compound; space group; system; theory; remark; result; lab value
NpSb2; Cmce, No. 64; -; GGA-PBEsol; -; "mean density of states in a window of roughly ±0.4 eV centred on EF 2.271 states/eV per atom; spin polarisation of the electronic states near the Fermi level 85.02 %; largest on-site spin moment 3.513 μB"; ordered moment 1.9 μB (LaSb2 type, for Np)
Mg2MnI6; P-31m, No. 162; -; LAK; -; largest on-site spin moment 4.474 μB; -
TaPt2S2Se4; P3m1, No. 156; neutral v_Se (site 1 of 4), 36-atom supercell; vdW-DF-cx; -; mean density of states in a window of roughly ±0.4 eV centred on EF 0.340 states/eV per atom; -
SnO; P2_12_12_1, No. 19; -; HSE; -; "computed widest DOS gap near the Fermi level EF 1.018 eV; computed energy gap between occupied and unoccupied states 1.018 eV"; SnO (P4/nmm): band gap 0.7 eV (indirect, approximate)
Ga4N3As; Cm, No. 8; Mg_Ga (next to 3 N), 1 out of 16; GGA-PBEsol; -; mean density of states in a window of roughly ±0.4 eV centred on EF 0.063 states/eV per atom; -
BaAg2Al2; I4/mmm, No. 139; neutral v_Ba, 25-atom supercell; LDA; -; mean density of states in a window of roughly ±0.4 eV centred on EF 0.548 states/eV per atom; -
IrBiTe; P213; (001) surface, 13.0 Å film; GGA-PBEsol; -; computed Eg 0.20 eV; -
MgZr2N; R3m, No. 160; -; HSE; -; computed Eg 0.00 eV; -
MgTaN2; I4_1/amd, No. 141; C_N, 1 out of 16; r²SCAN; -; mean density of states in a window of roughly ±0.4 eV centred on EF 0.208 states/eV per atom; -
Lu2O2S; P-3m1; neutral S vacancy, 30-atom cell; DD-PBE0+SOC; -; computed energy gap between occupied and unoccupied states 1.901 eV; -
Ca3Al2Si2; C2/m, No. 12; Zn_Al, 1 out of 10; PET-OMat-S (machine-learned potential); -; ΔE_sub -0.02 eV; -
CrCuAl2; P4/mmm, No. 123; neutral v_Cr, 32-atom supercell; GGA-PBEsol; -; "mean density of states in a window of roughly ±0.4 eV centred on EF 0.524 states/eV per atom; spin polarisation of the electronic states near the Fermi level 6.56 %; net spin magnetic moment per cell 7.925 μB; largest on-site spin moment 1.483 μB"; -
ScRhNiZn; F-43m, No. 216; neutral Sc_Zn, relative to the pure elements, supercell of 32 atoms; LDA; doubtful: it includes the strain energy of another functional's geometry; defect formation enthalpy ΔHf -0.58 eV; -
In2GaAs2Sb; P1, No. 1; Zn_Ga (next to 3 As and 1 Sb), 1 out of 6; PET-MAD-S 1.6 (machine-learned potential); -; ΔE_sub 0.31 eV; -
Cs2HgSnTe4(100) slab; I-42m, No. 121; 9.0 Å slab; HISS; -; computed Eg 2.29 eV; -
Ba2As; Pnma, No. 62; neutral v_Ba (10-fold site), 24-atom supercell; HSE12s; -; mean density of states in a window of roughly ±0.4 eV centred on EF 0.698 states/eV per atom; -
Y3Fe8Ni; R-3m, No. 166; -; HSE; -; "mean density of states in a window of roughly ±0.4 eV centred on EF 0.430 states/eV per atom; spin polarisation of the electronic states near the Fermi level -33.54 %; largest on-site spin moment 2.903 μB"; -
NaLi2AsO4(010) slab; Pmn2_1, No. 31; 10.4 Å slab; r²SCAN; -; valence band maximum below the vacuum level 6.49 eV; -
alpha-GaF3; -; -; r²SCAN; -; volume per atom 11.5 Å³ per atom; volume 11.77 Å³/atom (293 K, diffraction)
CsRbSc2S4; Pm, No. 6; -; WC; doubtful: it includes the strain energy of another functional's geometry; E_mix (ref. CsScS2 and RbScS2, both R3m) 4.213 meV atom⁻¹; -
In3Ga2PAs4; Cm, No. 8; -; GGA-PBEsol; -; lowest zone-center optical phonon frequency (negative if imaginary) 47.70 cm^-1; -
MnAuCuAl; F-43m, No. 216; neutral Au_Mn, 32-atom supercell; mTASK; -; "mean density of states in a window of roughly ±0.4 eV centred on EF 0.258 states/eV per atom; spin polarisation of the electronic states near the Fermi level -11.16 %; net spin magnetic moment per cell 30.24 μB; largest on-site spin moment 4.322 μB"; -
NaLiCO3; P-62m, No. 189; N_O (5-fold site), 1 out of 18; PBEsol+D3; -; "net spin magnetic moment per cell 1 μB; largest on-site spin moment 0.745 μB"; -
Cu3Au-type VIr3; -; Au_V, 1 out of 8; r²SCAN; -; "a-axis length 3.823 Å; average nearest-neighbor distance at the 12-coordinate dopant site 2.766 Å; relative change in volume per atom 1.050 %"; -